DFT results

Co<sub>2</sub>MnPt (Pmm2) by PET-OMat-S (machine-learned potential) => bulk modulus K 138 GPa
HfO<sub>3</sub>Pb (Pm-3m), lattice fixed to that of PbTiO<sub>3</sub> by PBE => bulk modulus K 305 GPa; vs measured: unstrained HfO3Pb (orthorhombic perovskite, Pbam): bulk modulus 142 GPa
AlIn2GaO6 (R3, rhombohedral) by SevenNet-0 (machine-learned potential) => bulk modulus K 176 GPa
C<sub>5</sub>Si<sub>4</sub>Ta (Imm2) by PET-MAD-S 1.6 (machine-learned potential) => bulk modulus K 208 GPa
CrO<sub>8</sub>V<sub>3</sub> (C2/m) by PET-OMat-S (machine-learned potential) => bulk modulus K 207 GPa
AlAs<sub>2</sub>In<sub>5</sub>P<sub>4</sub> (Cm) by PET-MAD-S 1.6 (machine-learned potential) => bulk modulus K 64 GPa
CdGa<sub>4</sub>MgO<sub>8</sub> (F-43m) by SevenNet-0+D3(BJ) (machine-learned potential) => bulk modulus K 170 GPa
MgTiO3 (C2/c) by MACE-MPA-0 (machine-learned potential) => bulk modulus K 96 GPa; vs measured: MgTiO3 (R-3): bulk modulus 161 GPa (single crystal, high-pressure single-crystal X-ray diffraction)
Zr2TaC (P63/mmc) by SevenNet-0 (machine-learned potential) => bulk modulus K 152 GPa
B2 AlCo (Pm-3m) by MEAM (force field) => bulk modulus K 163 GPa; vs measured: bulk modulus 162 GPa (CsCl type)
CdHg4ZnSe6 (Cm) by PET-OMat-S (machine-learned potential) => bulk modulus K 44 GPa
Cd2ZnSe3 (I-4m2) by PW91 => bulk modulus K 51 GPa
HfN<sub>6</sub>Ti<sub>5</sub> (P-1) by PBE (remark: doubtful: it relaxed to a cell whose proportions differ from the given one's by over 8%) => bulk modulus K 266 GPa
CoGeNiSi (P2<sub>1</sub>) by PET-OMat-S (machine-learned potential) => bulk modulus K 170 GPa
GaLi<sub>2</sub>SbZn<sub>2</sub> (Pm) by SevenNet-l3i5 (machine-learned potential) => bulk modulus K 38 GPa
wurtzite GaN by AM05 => bulk modulus K 184 GPa; vs measured: bulk modulus 202.4 GPa (experimental value quoted from Tsuchiya et al.)